First-principles data

We ran PBEsol on AgAuCu12Ga2 (Imm2) and found that its theoretical band gap is 0.00 eV. We ran LDA on the (0 1 0) TaMoN surface (Cm) (7.3 Å thin film) and found that its theoretical band gap is 0.00 eV. We ran HSE06 on the (1 0 0) MgMnPd6 surface (I4mm) (9.7 Å thin film) and found that its theoretical band gap is 0.00 eV. We ran LDA on a sheet of CuC4NH3I (P-1) (2 monolayers) and found that its theoretical band gap is 0.69 eV. Measurements on bulk CuC4NH3I (P-1) find a band gap of 2.28 eV (powder, diffuse reflectance). When the (0001) Co2PtNi3 surface (R-3m) (6.2 Å thin film) is calculated with HSE06, the theoretical band gap is 0.00 eV. We ran HSE06 on LuSc3Nb4Si4 (I4mm) and found that its theoretical band gap is 0.00 eV. We ran HSE06 on RbCdBiBr6 (P312) and found that its theoretical band gap is 4.39 eV. We ran r2SCAN on a (100) film of Rh5Ge3 (~14 Å thick, outermost Rh replaced by Pd) and found that its theoretical band gap is 0.00 eV. When the (1 0 0) Cs2CdAsH surface (P21/m) (7.2 Å thin film) is calculated with HSE06, the theoretical band gap is 1.71 eV. We ran vdW-DF3-opt1 on a (110) film of MgAuIn (approximately 9 Å thick) and found that its theoretical band gap is 0.00 eV. We ran HSE06 on the (1 1 0) Zr2ZnIn surface (Pmmm) (5.0 Å thin film) and found that its theoretical band gap is 0.00 eV. When Ga4SiGeTe2 (I-4) is calculated with GLLB-SC, the theoretical band gap is 1.17 eV. We ran GW (G0W0@r2SCAN) on rutile tin dioxide (P42/mnm) and found that its theoretical band gap is 3.11 eV. When it is measured, the band gap is 3.47 eV (298 K). When Cs2MnBr6 (Fm-3m) is calculated with HSE06, the theoretical band gap is 1.23 eV. When TiNb4 (C2/m) is calculated with r2SCAN+rVV10, the theoretical band gap is 0.00 eV. We ran HSE06 on a (100) film of WIr3 (about 9 Å thick ({0001} on the underlying hexagonal axes), with Ni for the outermost Ir) and found that its theoretical band gap is 0.00 eV.